First-principles data

Sc3SeS2(010) surface (Immm) by r2SCAN meta-GGA -> work function 2.85 eV
La8SiTe4S3 (R-3m) by r2SCAN+rVV10 -> shear modulus 37 GPa, Young's modulus 93 GPa
Al2O3 (R-3) by r2SCAN meta-GGA -> shear modulus 129 GPa, Young's modulus 329 GPa [observed: Al2O3 (phase not stated): shear modulus 150 GPa (298 K); Al2O3 (α, R-3c): Young's modulus 380 GPa]
Bi8Pb4TlNi4(120) surface (P2_1), spin-unpolarized by r2SCAN meta-GGA -> surface energy 0.18 J/m2
GaMgSrLiSe4 (I-4) by HSE06 hybrid DFT -> theoretical least direct gap 3.41 eV
Cs2MnSe2 (Pccm) by r2SCAN+rVV10 -> volume 42.1 Å³/atom [observed: Cs2MnSe2 (Ibam): volume 36.33 Å³/atom (diffraction)]
Nb3S4(10-10) surface (P6_3/m) by r2SCAN meta-GGA -> surface energy 0.80 J/m2
chalcopyrite AlAgS2 by HSE06 with spin-orbit coupling where it matters, at 300 K -> density-of-states mass of the holes in HSE06 5.80 mₑ
V8HfLu7O24 (Pm) by r2SCAN meta-GGA -> shear modulus 79 GPa, Young's modulus 211 GPa
Na4P2Se6 (P2_1/c) by HSE06 hybrid DFT -> theoretical least direct gap 2.88 eV, theoretical band gap with spin-orbit coupling 2.81 eV
TiAlLa3S7 (P6_3) by r2SCAN meta-GGA -> volume 23.2 Å³/atom
BiMgO5P (P2_1/c) by HSE06 hybrid DFT -> theoretical band gap 5.35 eV
AlBeGeN3 (P2_1), N monovacancy by the study of a defect in HSE06 (with r2SCAN's lattice and size correction) -> defect's donor level by HSE06, below the conduction-band bottom 1.81 eV, defect's acceptor level by HSE06, above the valence-band top 3.95 eV, defect's deepest level by HSE06, from the nearer band edge 1.81 eV
WPd2 (Immm) by r2SCAN meta-GGA -> shear modulus 115 GPa, Young's modulus 301 GPa
Ca2AlNbO6 (P21/c) by HSE06 hybrid DFT -> magnetic moment 0.00 μB/atom
Ga2Ru5La2 (R-3m) by r2SCAN meta-GGA (remark: the magnetic order is undecided) -> largest atomic moment 0.84 μB, magnetisation 0.00 T, size of the spin polarisation at Fermi level 0.00 %, lead of parallel spins over the best other order -3 meV per magnetic atom
Hf2InGeTe2 (P-4m2) by r2SCAN+rVV10 -> elongation of the equilibrium shape 1, flatness of the equilibrium shape 2.19, share of the equilibrium shape on its main form of face 49 %, mean surface energy of the equilibrium shape 0.88 J/m², formation energy of a 5 nm particle -0.485 eV per atom, sphericity of the equilibrium shape 0.83
Zr18SnAs9Te17 (P3m1) by r2SCAN meta-GGA -> formation energy -1.13 eV/atom
Sr2GeSe2S2 (Ama2) by HSE06 hybrid DFT -> theoretical band gap 3.19 eV
Zr3MoN4 (Pm-3m) by r2SCAN meta-GGA -> volume 11.7 Å³/atom
PdAs2 (Pa-3) by r2SCAN meta-GGA -> shear modulus 65 GPa, Young's modulus 166 GPa
InBiLa2O7 (Imma) by r2SCAN meta-GGA -> density 7.28 g/cm³, energy above competing phases -24 meV/atom, cohesive energy 5.43 eV/atom
ordered Hf0.2Ti0.8Ni3 (P6_3/mmc), C interstitial by r2SCAN meta-GGA -> binding energy of one added C atom -1.49 eV, volume that one added C atom takes up 9.0 Å³, change of the cell's net moment with one C atom added 0.00 μB
Cu5LaP3 (Cmcm) by r2SCAN meta-GGA -> formation energy -0.52 eV/atom
CdYAsSe (C2/m) by r2SCAN+rVV10 -> theoretical band gap 1.10 eV
V11IrTi5CrSr6O48 (P1) by r2SCAN meta-GGA -> formation energy -2.84 eV/atom
BeNaN (P4/nmm) by r2SCAN meta-GGA -> bulk modulus 53 GPa
GdPaO4 (I41/amd) by r2SCAN meta-GGA -> magnetic moment 0.00 μB/atom
TlGd4Al3Ta2O16 (P21/c) by r2SCAN meta-GGA -> density 8.08 g/cm³, energy above competing phases 31 meV/atom, cohesive energy 6.80 eV/atom
Si2As2H7 (P-1) by r2SCAN meta-GGA -> electronic permittivity by r2SCAN 3.61
wurtz-stannite CdCu2SiS4(010) surface by r2SCAN meta-GGA -> surface energy 0.24 J/m2
Ru4Ag3SrO12 (C2/m) by r2SCAN meta-GGA -> shear modulus 28 GPa, Young's modulus 77 GPa